ZnSnBr6 (R3, #146), 2D sheet, 2-layer stack
functional: HSE06@PBE
calculated band gap: 3.00 eV

W2SSe3 (C2/m, #12), 2D sheet, 2-layer stack
functional: DFT (LDA)
cleavage energy: 0.29 J/m²

Li3As (Pm-3m, #221), (1 1 1) slab, 9.1-Å-thick slab
functional: DFT-PBEsol
surface energy: 0.53 J/m²

PbSi2C3 (P6_3mc, #186), neutral Si on the Pb site (SiPb), 36-atom cell, chemical potentials of the pure elements
functional: DFT (LDA)
remark: doubtful: it includes the strain energy of another functional's geometry
formation energy: -4.36 eV

NaBaIn2GaP4 (P-42m, #111)
functional: rSCAN
calculated band gap: 0.00 eV

Ir2PtNiSi4 (Pm), Sb substituting for Si (site 2 of 4), 1 in 16
functional: DFT-PBE
substitution energy: 1.67 eV

RuPd2NiGe2 (P-4m2, #115), (0 0 1) slab, 13.0-Å-thick slab
functional: DFT-PBEsol
density of states within about 0.2 eV of the Fermi level: 0.973 states/eV per atom

LiTaO3 (Cmcm), (100) surface, 9.9 Å film
functional: DFT-PBEsol
surface energy: 0.20 J/m²

In2PAs (I-42d, #122), (1 1 0) slab, 17.2-Å-thick slab
functional: DFT-PBEsol
remark: doubtful: it includes the strain energy of another functional's geometry
surface energy: 0.61 J/m²

MnCoS2 (P-3m1, #164), (10-10) slab, 8.5-Å-thick slab
functional: DFT-PBEsol
mean distance to the nearest neighbour: 2.228 Å
distance between the film's outermost nuclei: 7.440 Å
shortest distance between two atoms: 2.179 Å

gamma-AlH3, (0 1 0) slab, 7.4-Å-thick slab
functional: HSE06@PBE
calculated smallest direct gap: 4.074 eV
experimental value: bulk AlH3 (R-3c): optical gap 3.72 eV (powder, UV-vis diffuse reflectance absorption edge)

CoAl2O4 spinel, Cu substituting for Co (CuCo), 1 in every 8 substituted
functional: r2SCAN+rVV10
remark: doubtful: the moment doesn't fit the electron count, so bands are partly filled on this k-mesh
net spin moment of the cell: 2.292 μB
largest spin moment on one atom: 2.470 μB

SnBiSbTe4 (R3m, #160)
functional: WC
remark: doubtful: the gap is so narrow that the bands may be inverted
hole mass (harmonic mean over directions): 0.062 m_e

InBP2 (R3m)
functional: MACE-MPA-0 (machine-learned potential)
remark: without LO-TO splitting
highest zone-center phonon frequency: 596 cm⁻¹

MgZrN2 (R-3m, #166), (11-20) slab, 4.8-Å-thick slab
functional: DFT-HSE06
calculated band gap: 0.78 eV

MgCuAs (P4/nmm, #129), neutral As vacancy defect (VAs), 24 atoms per supercell
functional: DFT-PBE
mean outward shift of the defect site's first shell of neighbours: -0.079 Å
largest shift of a host atom: 0.131 Å

TiSnS3Se (P3m1), neutral Ti-on-Sn antisite, 24-atom cell
functional: PBE+D3(BJ)
mean outward shift of the defect site's first shell of neighbours: -0.098 Å
largest shift of a host atom: 0.141 Å

zinc-blende CdTe (F-43m), (110) surface, 11.5 Å film
functional: revPBE+D3
remark: doubtful: it includes the strain energy of another functional's geometry
surface energy: 0.42 J/m²

CoNiGe2Si2 (R3m, #160), Pd substituting for Co (PdCo), 1 in every 4 substituted
functional: DFT-PBE
density of states within about 0.4 eV of the Fermi level: 0.297 states/eV per atom

Al2Ga2P3As (Cm)
functional: PET-OMat-S (machine-learned potential)
volume: 21.5 Å³ per atom

ZnGeN2 (R-3m), neutral Zn vacancy, 28-atom cell, from the pure elements
functional: DFT-PBEsol
formation energy: 2.27 eV

HfZr4C2N3 (C2/m, #12)
functional: DFT-PBE
lattice constant a: 5.677 Å
lattice constant b: 3.278 Å
lattice constant c: 13.51 Å

PbCO3, (010)-cut slab, t ≈ 8 Å, outermost O atoms replaced with Se
functional: DFT-PBEsol
ionization potential: 5.13 eV

KNaF2 (R-3m, #166)
functional: DFT-PBEsol
formation energy: -2.69 eV per atom

Ga3PAs2 (P6_3mc, #186), (10-10) slab, 6.8-Å-thick slab
functional: r2SCAN+D3(BJ)
electron affinity: 3.83 eV

Sr4Ti3O10 (I4/mmm), N substituting for O (site 1 of 4), 10% N
functional: DFT-PBEsol
remark: doubtful
net spin moment of the cell: 0.440 μB
largest spin moment on one atom: 0.195 μB

MoWS4 (P-6m2), under +1.6% of biaxial strain in the (0001) plane
functional: DFT (LDA)
calculated widest gap near the Fermi level: 0.639 eV
calculated gap between filled and empty levels: 0.639 eV
experimental value: unstrained MoWS4 (alloy, P63/mmc): band gap 1.4 eV (photoluminescence at ambient conditions)

TaNbN (P4/nmm, #129), (1 0 0) slab, 7.8-Å-thick slab
functional: DFT-PBEsol
work function: 3.72 eV

Ta2NbCr3N6 (P31m, #157)
functional: DFT-PBEsol
density of states within about 0.4 eV of the Fermi level: 0.561 states/eV per atom
spin polarisation near the Fermi level: -10.54 %
largest spin moment on one atom: 1.135 μB
energy of mixing from NbCrN2 and TaCrN2 in the P3m1 structure: -1.427 meV/atom

LaCoSi, (100) film, about 8 Å thick (on the ordered crystal's own axes), with As for the outermost Si
functional: DFT-HSE06
work function: 2.62 eV

Mg3ZnO4 (Pm-3m), Ag substituting for Zn, 1 in 4
functional: HSEsol
remark: doubtful
net spin moment of the cell: 0.000 μB
largest spin moment on one atom: 0.000 μB

GaAlAs2 (Pmc2_1, #26)
functional: DFT-PBEsol
calculated smallest direct gap: 0.971 eV